First-principles data

At the SOGGA level, MgLi2SnS4 [P-42m] shows an atomic volume of 22 A^3/atom.
According to r²SCAN, Zr3Co4Ge4 [Immm, orthorhombic] has an atomic volume of 15 A^3/atom.
According to PET-OMAD-S (machine-learned potential), WMoO6 [P4/mmm, tetragonal] (at 2.5 GPa) has an atomic volume of 14 A^3/atom.
According to HSE12, Hf2OsIn [P4/mmm, tetragonal] has an atomic volume of 20 A^3/atom.
According to GGA-PBEsol, Fe3B2 [P4/mbm, tetragonal] (at 6 GPa) has an atomic volume of 8 A^3/atom.
At the r²SCAN level, CsSnSbBr6 [P312, trigonal] shows an atomic volume of 44 A^3/atom.
According to HSE, Mg3CuN [Pm-3m] has an atomic volume of 15 A^3/atom.
At the OFR2 level, In2CaGe [Fm-3m, cubic] shows an atomic volume of 25 A^3/atom.
According to BEEF-vdW, IrPb2 [Fm-3m] has an atomic volume of 26 A^3/atom.
According to PET-OMat-S (machine-learned potential), SrNiRuGe2 [I-4m2, tetragonal] (-1.6% biaxial strain in the (100) plane) has an atomic volume of 18 A^3/atom.
At the DFT-LDA level, Mn8N [Fm-3m, cubic] (remark: doubtful: the cell isn't fully relaxed) shows an atomic volume of 10 A^3/atom.
According to r²SCAN+D3(BJ), NbMo2S3Se3 [P3m1, trigonal] (+0.5% uniaxial strain along [1-100]) has an atomic volume of 20 A^3/atom.
At the PET-MAD-S 1.6 (machine-learned potential) level, Ba2NiPtRu2Ge4 [P-4m2, tetragonal] shows an atomic volume of 22 A^3/atom.
At the rVV10 level, W2S3Se [R3m, rhombohedral] (R3m order with 20% unlike pairs) shows an atomic volume of 19 A^3/atom.
At the MACE-MPA-0 (machine-learned potential) level, Sr3Sc2O7 [I4/mmm, tetragonal] (+1.5% biaxial strain in the (001) plane) shows an atomic volume of 15 A^3/atom.
According to GGA-PBEsol, Mo6Ru7 [R-3m] has an atomic volume of 15 A^3/atom.
At the GGA-PBEsol level, Zn2In2N2SO [Pm, monoclinic] shows an atomic volume of 16 A^3/atom.
At the HSE level, GaAl2As3 [P3m1, trigonal] (+2.4% biaxial strain in the (0001) plane) shows an atomic volume of 24 A^3/atom.
According to GGA-PBEsol, BaNiO2 [Cmcm, orthorhombic] (+0.8% biaxial strain in the (100) plane) has an atomic volume of 15 A^3/atom. When unstrained BaNiO2 (Cmcm) is measured, the volume is 15.66 Å³/atom (diffraction).
According to MACE-MPA-0 (machine-learned potential), Mg3Y3RhCuZn [P-62c, hexagonal] has an atomic volume of 22 A^3/atom.
According to HSE, Pb5SnS3Te3 [P3m1, trigonal] has an atomic volume of 30 A^3/atom.
According to PET-OMAD-S+D3(BJ) (machine-learned potential), Bi2Ge3O9 [P63/m, hexagonal] has an atomic volume of 14 A^3/atom. When it is measured, the volume is 14.86 Å³/atom (diffraction).
According to r²SCAN, TiMoTaO6 [P-31c] (+1.5% uniaxial strain along [11-20]) has an atomic volume of 11 A^3/atom.
At the BEEF-vdW level, CoTi2O4 [Fd-3m, cubic] (remark: doubtful) shows an atomic volume of 11 A^3/atom.
At the r²SCAN level, CoAlF6 [R-3, rhombohedral] shows an atomic volume of 11 A^3/atom.
At the SevenNet-l3i5 (machine-learned potential) level, Eu2SiN2O2 [P-3m1, trigonal] (at 2 GPa) shows an atomic volume of 17 A^3/atom.
At the HSE level, MgIn2Se2Te2 [C2] (-2.4% biaxial strain in the (001) plane) shows an atomic volume of 32 A^3/atom.
At the GGA-PBEsol level, In5N2P2Sb [R3m, rhombohedral] (at 2 GPa) shows an atomic volume of 22 A^3/atom.
At the DFT-LDA level, Mn2CoGe [F-43m] (at 12 GPa) shows an atomic volume of 10 A^3/atom.
According to SevenNet-l3i5 (machine-learned potential), Cr2W5 [C2/m, monoclinic] (-2.4% biaxial strain in the (010) plane) has an atomic volume of 15 A^3/atom.
According to DFT-LDA, MgBe3S3Se [Pmm2] has an atomic volume of 16 A^3/atom.
According to SevenNet-l3i5 (machine-learned potential), Hf6PtAl2 [P-62m, hexagonal] (+0.8% uniaxial strain along [1-100]) has an atomic volume of 20 A^3/atom.